AM05 gives orthorhombic Sc4Sb3Se (Cmmm, orthorhombic) (remark: doubtful: it includes the strain energy of another functional's geometry) an energy of formation of -1.14 eV per atom. hybrid DFT (HSE06) gives rhombohedral Ag4Sn (R-3m, rhombohedral) an energy of formation of 0.07 eV per atom. mBEEF predicts that orthorhombic PtZn (Pmmn, orthorhombic) has a volume of 14.2 Å³ per atom. When PtZn (P4/mmm) is measured, the volume is 14.40 Å³/atom (diffraction). DFT-PBEsol gives monoclinic AuSnBi (Cm, monoclinic) a density of 10.96 g/cm³, a mean distance to the nearest neighbour of 2.892 Å, a lattice constant a of 8.139 Å, a lattice constant b of 4.862 Å, a lattice constant c of 4.765 Å and a β of the conventional cell of 122.5 °. HSE12 predicts that orthorhombic Sr4AuAg3 (Pmm2, orthorhombic) has a volume of 32.3 Å³ per atom. DFT-PBEsol predicts that Pb2TiO4 (I4/mmm) (at 12 GPa) has a calculated band gap of 1.12 eV. DFT (r2SCAN) predicts that Mg2Y3 (P4/mmm) has a density of states within about 0.2 eV of the Fermi level of 1.212 states/eV per atom. SevenNet-0+D3(BJ) (machine-learned potential) gives tetragonal Ag2InAsTe4 (I-4, tetragonal) an energy of formation of -0.04 eV per atom.